monoclinic Cu3YLa2O6 in C2/m (under biaxial strain of +3% in the (001) plane) was studied in PBEsol (remark: doubtful), where its hole mass (harmonic mean over directions) equals 1.856 m_e. tetragonal Pd5VAs in P4/mmm was studied in LDA, where its density of states within about 0.2 eV of the Fermi level equals 0.906 states/eV per atom, its spin polarisation near the Fermi level equals 59.69 %, its shear modulus (Hill average) equals 66.72 GPa, its Young's modulus (Hill average) equals 180.3 GPa, its elastic constant C11 equals 267.8 GPa and its elastic constant C12 equals 170.7 GPa. Nb3Au in P4/nmm was studied in HSE06, where its volume equals 17.7 Å³/atom. Experiment gives Nb3Au (Pm-3n) a volume of 17.73 Å³/atom (diffraction). Within HSE06+D3(BJ), SOI2 in P21/c (at 1 GPa) is found to have a computed band gap of 1.91 eV.